DFT results

CsPaAs$_2$ in P$\bar{3}$m1, No. 164 was studied in r2SCAN, where its shear modulus equals 18 GPa and its Young's modulus equals 47 GPa.

Ti3Al in P63/mmc was studied in PBEsol, where its shear modulus equals 63 GPa and its Young's modulus equals 161 GPa. In the lab, Ti3Al (P63/mmc) shows a shear modulus of 59 GPa and a Young's modulus of 145 GPa (polycrystal, 298 K, stoichiometric binary).

Within r2SCAN, TlIn(BO$_3$)$_2$ in R32, No. 155 is found to have a shear modulus of 60 GPa and a Young's modulus of 159 GPa.

CoPtGe$_2$ in P2$_1$/m, No. 11 was studied in r2SCAN, where its shear modulus equals 85 GPa and its Young's modulus equals 219 GPa.

GeAs$_2$O$_7$ in P2$_1$/c, No. 14 was studied in r2SCAN+rVV10, where its shear modulus equals 40 GPa and its Young's modulus equals 97 GPa.

Pt$_3$Sc$_4$GeO$_{14}$ in R$\bar{3}$m, No. 166 was studied in r2SCAN, where its shear modulus equals 122 GPa and its Young's modulus equals 309 GPa.

B$_7$AsP$_6$ in R3, No. 146 was studied in r2SCAN, where its shear modulus equals 168 GPa and its Young's modulus equals 377 GPa.

Within r2SCAN, SrCa$_6$Zn$_8$Os(CO$_3$)$_{16}$ in R$\bar{3}$, No. 148 is found to have a shear modulus of 42 GPa and a Young's modulus of 112 GPa.

Within r2SCAN, CuGeTeO$_6$ in C2, No. 5 is found to have a shear modulus of 50 GPa and a Young's modulus of 133 GPa.

Within r2SCAN, Sc$_3$Ni$_8$Si$_4$ in Fm$\bar{3}$m, No. 225 is found to have a shear modulus of 74 GPa and a Young's modulus of 195 GPa.

Tl$_4$P$_2$O$_7$ in P$\bar{3}$m1, No. 164 was studied in r2SCAN, where its shear modulus equals 14 GPa and its Young's modulus equals 38 GPa.

Within r2SCAN, ReCo$_2$Ni$_2$ in C2/m, No. 12 is found to have a shear modulus of 119 GPa and a Young's modulus of 309 GPa.

AlSi$_4$C$_4$N in Pmc2$_1$, No. 26 was studied in r2SCAN, where its shear modulus equals 184 GPa and its Young's modulus equals 433 GPa.

Hf$_2$TiO$_6$ in P2$_1$/c, No. 14 was studied in r2SCAN, where its shear modulus equals 84 GPa and its Young's modulus equals 216 GPa.

Within r2SCAN+U+rVV10, Ba6Fe7O16Cl in I-42d is found to have a shear modulus of 29 GPa and a Young's modulus of 78 GPa.

Within PBEsol, Heusler LaAg$_2$In is found to have a shear modulus of 23 GPa and a Young's modulus of 63 GPa.